{"formula": "Al6Cu3Ag", "sg": "P3m1", "case": "Si-for-Al substitution (Si_Al) (site 2 of 6), on 1 of 18 sublattice sites", "xc": "DFT (r2SCAN)", "a [Å]": 4.145, "c [Å]": 10.32, "⟨d⟩ from the doped site to its 8 NNs [Å]": 2.676, "atomic volume change ΔΩ/Ω_0 [%]": 0.297}
{"formula": "ThLi2Cs2Se4", "sg": "C2/m", "xc": "DFT (r2SCAN)", "a [Å]": 15.95, "unit-cell edge length b [Å]": 4.396, "c [Å]": 8.322}
{"formula": "wurtzite CdTe", "case": "Ge-for-Te substitution (Ge_Te), with 5.56% germanium", "xc": "DFT (r2SCAN)", "a [Å]": 4.586, "c [Å]": 7.655, "⟨d⟩ from the doped site to its 4 NNs [Å]": 2.646, "atomic volume change ΔΩ/Ω_0 [%]": -1.198}
{"formula": "SrCaSi4", "sg": "P-3m1", "case": "Sc substituting for Ca, 1 in 4", "xc": "DFT (r2SCAN)", "a [Å]": 3.934, "c [Å]": 9.771, "⟨d⟩ from the doped site to its 6 NNs [Å]": 2.919, "atomic volume change ΔΩ/Ω_0 [%]": -2.575}
{"formula": "SnHgCu2S4", "sg": "I-42m", "case": "Cd-for-Hg substitution (Cd_Hg), on 1 of 4 sublattice sites", "xc": "DFT (r2SCAN)", "a [Å]": 5.590, "c [Å]": 10.91, "⟨d⟩ from the doped site to its 4 NNs [Å]": 2.549, "atomic volume change ΔΩ/Ω_0 [%]": -0.152}
{"formula": "In2V4CN", "sg": "P-3m1", "case": "B-for-N substitution (B_N), on 1 of 4 sublattice sites", "xc": "DFT (r2SCAN)", "a [Å]": 3.009, "c [Å]": 13.47, "⟨d⟩ from the doped site to its 6 NNs [Å]": 2.067, "atomic volume change ΔΩ/Ω_0 [%]": 0.601}
{"formula": "Ti2Ni2Sn", "sg": "P42/mnm", "xc": "DFT (r2SCAN)", "a [Å]": 6.766, "c [Å]": 6.413}
{"formula": "Bi2YbO4I", "sg": "P4/mmm", "lab value": "a = 3.866, c = 9.505 Å (tetragonal P4/mmm, 30 K, time-of-flight neutron powder diffraction)", "xc": "DFT (r2SCAN)", "a [Å]": 3.890, "c [Å]": 9.716}
{"formula": "wolframite-type NbScO4", "sg": "P2/c", "xc": "DFT (r2SCAN)", "a [Å]": 4.821, "unit-cell edge length b [Å]": 5.688, "c [Å]": 5.093}
{"formula": "In2Hf", "sg": "I4_1/amd", "xc": "DFT (r2SCAN)", "a [Å]": 4.389, "c [Å]": 27.07, "volumetric mass density [g/cm³]": 10.40, "average nearest-neighbor distance ⟨d_NN⟩ [Å]": 3.020, "separation of the closest pair of atoms [Å]": 2.984}
{"formula": "B-Ta2O5", "case": "Sb-for-Ta substitution (Sb_Ta), on 1 of 8 sublattice sites", "xc": "hybrid DFT (HSE06)", "a [Å]": 12.83, "unit-cell edge length b [Å]": 4.862, "c [Å]": 5.520, "⟨d⟩ from the doped site to its 6 NNs [Å]": 1.981, "atomic volume change ΔΩ/Ω_0 [%]": -0.459}
{"formula": "In8P5Sb3", "sg": "P1", "case": "Se-for-Sb substitution (Se_Sb) (site 1 of 3), on 1 of 6 sublattice sites", "xc": "DFT (r2SCAN)", "a [Å]": 4.347, "unit-cell edge length b [Å]": 7.558, "c [Å]": 14.36, "⟨d⟩ from the doped site to its 4 NNs [Å]": 2.762, "atomic volume change ΔΩ/Ω_0 [%]": -0.197}
{"formula": "L10 PtFe", "case": "Sn-for-Fe substitution (Sn_Fe), on 1 of 16 sublattice sites", "xc": "DFT (r2SCAN)", "a [Å]": 2.749, "c [Å]": 3.745, "⟨d⟩ from the doped site to its 12 NNs [Å]": 2.785, "atomic volume change ΔΩ/Ω_0 [%]": 1.764}
{"formula": "BaLiP", "sg": "P-6m2", "case": "Sr-for-Ba substitution (Sr_Ba), on 1 of 8 sublattice sites", "xc": "DFT (r2SCAN)", "a [Å]": 4.401, "c [Å]": 4.486, "⟨d⟩ from the doped site to its 12 NNs [Å]": 3.357, "atomic volume change ΔΩ/Ω_0 [%]": -1.367}
{"formula": "VAl2O5", "sg": "Cmcm", "xc": "DFT (r2SCAN)", "a [Å]": 3.543, "unit-cell edge length b [Å]": 9.327, "c [Å]": 9.712, "volumetric mass density [g/cm³]": 3.827, "average nearest-neighbor distance ⟨d_NN⟩ [Å]": 1.827, "separation of the closest pair of atoms [Å]": 1.802}
{"formula": "FeYSi", "sg": "P4/nmm", "lab value": "c = 6.8 Å (powder)", "xc": "DFT (r2SCAN)", "a [Å]": 4.039, "c [Å]": 6.460}